First-principles data

NaMgAs (P4/nmm), -0.75% uniaxial strain along [001] by PBE -> energy relative to the unstrained cell 0.280 meV/atom, uniaxial stress, positive in tension -0.410 GPa
trigonal Al₃P₂As (P3m1) by r2SCAN -> mean electron effective mass 0.33 m_e
trigonal Se (P3₁21), -0.8% biaxial strain in the (0001) plane by PW91 -> theoretical smallest direct gap 0.430 eV; vs experiment: unstrained Se (P3221): smallest direct gap 1.95 eV (at an unstated temperature)
TiS (P-6m2) by LAK -> mean Fermi velocity 2.465 10⁵ m/s
hexagonal Gd₂Au₂GaBi (P6̄m2) by PBEsol -> net magnetic moment 2.42 μB/atom
wurtzite SiGe by revPBE (remark: doubtful: it includes the strain energy of another functional's geometry) -> energy relative to the Imm2 structure 21.01 meV/atom
hexagonal BaAu₅ (P6/mmm) by r2SCAN -> theoretical band gap 0.00 eV; vs experiment: band gap 0 eV (a metal, no gap)
monoclinic Na₃WN₃ (Cc), +1.5% biaxial strain in the (010) plane by r2SCAN -> mean electron effective mass 0.73 m_e
cubic Ba₂TiSnO₆ (Fm3̄m), +2.4% biaxial strain in the (001) plane, other dimensions held by PET-OMat-S (machine-learned potential) (remark: without LO-TO splitting) -> highest zone-center phonon frequency 660 cm-1
MgB (P63/mmc) by r2SCAN+rVV10 -> volume 13.1 Å³/atom
monoclinic GeC (Pm), +1% uniaxial strain along [100] by rVV10 -> density of states within about 0.2 eV of the Fermi level 0.233 states/eV per atom
orthorhombic KScSn₂O₆ (Amm2) by MACE-MPA-0+D3(BJ) (machine-learned potential) (remark: without LO-TO splitting) -> highest zone-center phonon frequency 762 cm-1
monoclinic FeCl₂ (C2/m), on the lattice of CuCl2 by rev-vdW-DF2 -> net magnetic moment 1.33 μB/atom; vs experiment: unstrained FeCl2 (R-3m): saturation moment per atom 1.467 μB (single crystal, in a saturating field, 4.2 K, saturation magnetisation above the metamagnetic transition)
monoclinic Ta₃NbC₄ (C2/m), +1% biaxial strain in the (001) plane by r2SCAN -> density of states within about 0.2 eV of the Fermi level 0.331 states/eV per atom, energy relative to the unstrained cell 4.719 meV/atom, mean in-plane stress, positive in tension 6.784 GPa
rhombohedral Sr₂NCl (R3̄m), -4.5% biaxial strain in the (0001) plane, other dimensions held by HSE06@PBE -> theoretical smallest direct gap 2.954 eV
orthorhombic Ta₃Mo₅ (Pmmm) by r2SCAN -> volume 16.5 Å³/atom
cubic CsBi₂ (Fd3̄m) by r2SCAN (remark: doubtful: it includes the strain energy of another functional's geometry) -> formation energy -0.33 eV/atom
TiTa6 (R-3), +0.75% biaxial strain in the (0001) plane by PET-OMat-S (machine-learned potential) -> energy relative to the unstrained cell 1.081 meV/atom, mean in-plane stress, positive in tension 1.269 GPa
monoclinic MnNiB₂P₂ (Pm), -2.4% biaxial strain in the (010) plane by PBEsol -> density of states within about 0.2 eV of the Fermi level 0.452 states/eV per atom, spin polarisation near the Fermi level -2.43 %, largest spin moment on one atom 1.411 μB, energy relative to the unstrained cell 13.39 meV/atom, mean in-plane stress, positive in tension -8.377 GPa
hexagonal Laves phase NbFe₂, -4.5% biaxial strain in the (0001) plane by SevenNet-0 (machine-learned potential) -> energy relative to the unstrained cell 40.97 meV/atom, mean in-plane stress, positive in tension -12.69 GPa
monoclinic LiAgTaNbO₆ (C2) by PBE -> formation energy -2.27 eV/atom
GaAlN2 (P3m1), P3m1 order with 17% unlike pairs by LDA -> volume 10.9 Å³/atom
hexagonal Li₂NF (P6̄m2), at 5 GPa by r2SCAN+D3(BJ) -> density of states within about 0.2 eV of the Fermi level 0.099 states/eV per atom
trigonal HfZrBr₃Cl₃ (P31m), at 1.5 GPa by PBE+D3(BJ) -> lattice constant a 6.352 Å, lattice constant c 6.015 Å, density 4.865 g/cm³, mean distance to the nearest neighbour 2.566 Å, shortest distance from Hf to its first shell of neighbours 2.508 Å, longest distance from Hf to its first shell of neighbours 3.050 Å